Calculated properties

With rev-vdW-DF2, we obtain for hexagonal phosphorus(III) bromide in P63 an elastic constant C33 of 10.13 GPa, an elastic constant C44 of 4.85 GPa and a Poisson's ratio (Hill average) of 0.254.
With GFN1-xTB (tight binding), we obtain for Mo3HfS8 in P-6m2 (remark: doubtful: it relaxed to a cell whose proportions differ from the given one's by over 8%) an elastic constant C33 of 77.37 GPa, an elastic constant C44 of 6.39 GPa and a Poisson's ratio (Hill average) of 0.326.
With GGA-PBE, we obtain for tetragonal Fe2HfBaSi2 in P4mm an elastic constant C33 of 69.54 GPa and an elastic constant C44 of 23.07 GPa.
Calculations on wurtzite aluminium antimonide with SCAN yield an elastic constant C33 of 119.4 GPa, an elastic constant C44 of 25.79 GPa, a Poisson's ratio (Hill average) of 0.262, a Vickers hardness (empirical estimate) of 4.814 GPa, a longitudinal speed of sound in a polycrystal of 4.848 km/s and a transverse speed of sound in a polycrystal of 2.755 km/s. In experiments on AlSb (F-43m), the Poisson's ratio is 0.268 (isotropic average of measured elastic constants), the longitudinal speed of sound is 4.85 km/s (298 K) and the transverse speed of sound is 2.84 km/s. In experiments on AlSb (zinc blende, F-43m), the microindentation hardness is 400 kgf/mm² (20 g load, PMT-3 microhardness tester).
With r2SCAN meta-GGA, we obtain for trigonal GaIn2Sb3 in P3m1 an elastic constant C33 of 91.68 GPa, an elastic constant C44 of 22.36 GPa, a Poisson's ratio (Hill average) of 0.269, a Vickers hardness (empirical estimate) of 3.782 GPa, a longitudinal speed of sound in a polycrystal of 3.779 km/s and a transverse speed of sound in a polycrystal of 2.124 km/s.
Calculations on Tl2Te5 in I4/m with GGA-PBE yield an elastic constant C33 of 33.82 GPa, an elastic constant C44 of 2.50 GPa, a longitudinal speed of sound in a polycrystal of 1.688 km/s, a transverse speed of sound in a polycrystal of 0.970 km/s and an elastic Debye temperature of 95.63 K.
Calculations on tetragonal PbTiSr2O6 in P4/mmm with GGA-PBEsol yield an elastic constant C33 of 274.2 GPa and an elastic constant C44 of 70.83 GPa.
With r2SCAN meta-GGA, we obtain for stishovite (SiO2) in P42/mnm an elastic constant C33 of 766.7 GPa, an elastic constant C44 of 257.0 GPa, a Poisson's ratio (Hill average) of 0.206, a longitudinal speed of sound in a polycrystal of 11.97 km/s, a transverse speed of sound in a polycrystal of 7.283 km/s and an elastic Debye temperature of 1208 K. In the lab, SiO2 (P42/mnm) shows a C33 of 776 GPa (stishovite (rutile structure), 298 K), a C44 of 258 GPa (stishovite, Brillouin scattering), a Poisson's ratio of 0.217 (single crystal, Hill average of measured single-crystal constants), a longitudinal speed of sound of 11.7 km/s (stishovite, 298 K, isotropic average from elastic moduli), a transverse speed of sound of 6.898 km/s (stishovite, 298 K, ultrasonic pulse) and a Debye temperature of 1217 K (stishovite, from elastic constants, from room-temperature mean sound velocity).
Calculations on hexagonal diamond Si in P63/mmc with GGA-PBE yield an elastic constant C33 of 205.0 GPa, an elastic constant C44 of 48.74 GPa, a Poisson's ratio (Hill average) of 0.219, a Vickers hardness (empirical estimate) of 9.277 GPa, a longitudinal speed of sound in a polycrystal of 8.651 km/s and a transverse speed of sound in a polycrystal of 5.190 km/s. Experiment gives Si (Fd-3m) a Poisson's ratio of 0.23 (substrate), a microindentation hardness of 11.28 GPa, a longitudinal speed of sound of 8430 m/s and a transverse speed of sound of 5.84 km/s.
With GGA-PBEsol, we obtain for trigonal GaInCu2O4 in P-3m1 an elastic constant C33 of 413.9 GPa, an elastic constant C44 of 22.59 GPa, a Poisson's ratio (Hill average) of 0.364, a longitudinal speed of sound in a polycrystal of 5.671 km/s, a transverse speed of sound in a polycrystal of 2.623 km/s and an elastic Debye temperature of 381.1 K.
With GGA-PBE, we obtain for InGaN2 in P3m1 an elastic constant C33 of 284.8 GPa, an elastic constant C44 of 59.14 GPa, a Poisson's ratio (Hill average) of 0.286, a Vickers hardness (empirical estimate) of 10.49 GPa, a longitudinal speed of sound in a polycrystal of 6.038 km/s and a transverse speed of sound in a polycrystal of 3.308 km/s.
With r2SCAN meta-GGA, we obtain for KO3Cl phase II in R3m an elastic constant C33 of 16.79 GPa, an elastic constant C44 of 15.43 GPa, a Poisson's ratio (Hill average) of 0.246, a longitudinal speed of sound in a polycrystal of 3.728 km/s, a transverse speed of sound in a polycrystal of 2.165 km/s and an elastic Debye temperature of 282.7 K.
With GGA-PBE, we obtain for tetragonal Mg3SSe2 in I-4m2 an elastic constant C33 of 60.53 GPa, an elastic constant C44 of 25.19 GPa, a Poisson's ratio (Hill average) of 0.341, a longitudinal speed of sound in a polycrystal of 5.018 km/s, a transverse speed of sound in a polycrystal of 2.467 km/s and an elastic Debye temperature of 280.0 K.
Calculations on Cd2ZnTe3 in P3m1 with GGA-PBE yield an elastic constant C33 of 69.33 GPa, an elastic constant C44 of 13.90 GPa, a Poisson's ratio (Hill average) of 0.317, a longitudinal speed of sound in a polycrystal of 3.259 km/s, a transverse speed of sound in a polycrystal of 1.687 km/s and an elastic Debye temperature of 174.1 K.
With RPBE, we obtain for hexagonal SnNaN in P63mc an elastic constant C33 of 76.74 GPa, an elastic constant C44 of 11.85 GPa, a Poisson's ratio (Hill average) of 0.250, a longitudinal speed of sound in a polycrystal of 4.250 km/s, a transverse speed of sound in a polycrystal of 2.454 km/s and an elastic Debye temperature of 303.8 K.
With GGA-PBEsol, we obtain for rhombohedral CdK4As2 in R-3m an elastic constant C33 of 38.47 GPa, an elastic constant C44 of 4.94 GPa, a Poisson's ratio (Hill average) of 0.289, a longitudinal speed of sound in a polycrystal of 3.158 km/s, a transverse speed of sound in a polycrystal of 1.719 km/s and an elastic Debye temperature of 170.5 K.
Calculations on tetragonal AlSc2N3 in P4/mmm with r2SCAN meta-GGA yield an elastic constant C33 of 414.6 GPa, an elastic constant C44 of 200.1 GPa, a Poisson's ratio (Hill average) of 0.188, a longitudinal speed of sound in a polycrystal of 10.42 km/s, a transverse speed of sound in a polycrystal of 6.458 km/s and an elastic Debye temperature of 968.5 K.
Calculations on Ge3Si in P-4m2 with DFT-LDA yield an elastic constant C33 of 133.0 GPa, an elastic constant C44 of 67.16 GPa, a Poisson's ratio (Hill average) of 0.220, a Vickers hardness (empirical estimate) of 8.283 GPa, a longitudinal speed of sound in a polycrystal of 5.686 km/s and a transverse speed of sound in a polycrystal of 3.406 km/s.
With r2SCAN meta-GGA, we obtain for GaAl3O6 in R-3 an elastic constant C33 of 351.9 GPa, an elastic constant C44 of 92.18 GPa, a Poisson's ratio (Hill average) of 0.243, a longitudinal speed of sound in a polycrystal of 9.221 km/s, a transverse speed of sound in a polycrystal of 5.370 km/s and an elastic Debye temperature of 844.8 K.
Calculations on hexagonal B2NP in P-6m2 with rev-vdW-DF2 yield an elastic constant C33 of 34.51 GPa and an elastic constant C44 of 10.58 GPa.
Calculations on rhombohedral AlNaSSe in R3m with DFT-LDA yield an elastic constant C33 of 64.42 GPa, an elastic constant C44 of 1.62 GPa and a Poisson's ratio (Hill average) of 0.406.
Calculations on hexagonal NbZrB4 in P6/mmm with GGA-PBEsol yield an elastic constant C33 of 472.1 GPa, an elastic constant C44 of 260.2 GPa, a Poisson's ratio (Hill average) of 0.167, a longitudinal speed of sound in a polycrystal of 9.464 km/s, a transverse speed of sound in a polycrystal of 5.985 km/s and an elastic Debye temperature of 923.9 K.
With DFT-LDA, we obtain for Cs2Ga2SO3 in R-3m an elastic constant C33 of 99.32 GPa, an elastic constant C44 of 18.76 GPa, a Poisson's ratio (Hill average) of 0.345, a longitudinal speed of sound in a polycrystal of 4.694 km/s, a transverse speed of sound in a polycrystal of 2.286 km/s and an elastic Debye temperature of 275.2 K.
Calculations on rhombohedral Ru4GeSi3 in R3 with GGA-PBE yield an elastic constant C33 of 361.8 GPa, an elastic constant C44 of 86.78 GPa, a Poisson's ratio (Hill average) of 0.292, a longitudinal speed of sound in a polycrystal of 6.157 km/s, a transverse speed of sound in a polycrystal of 3.337 km/s and an elastic Debye temperature of 464.2 K.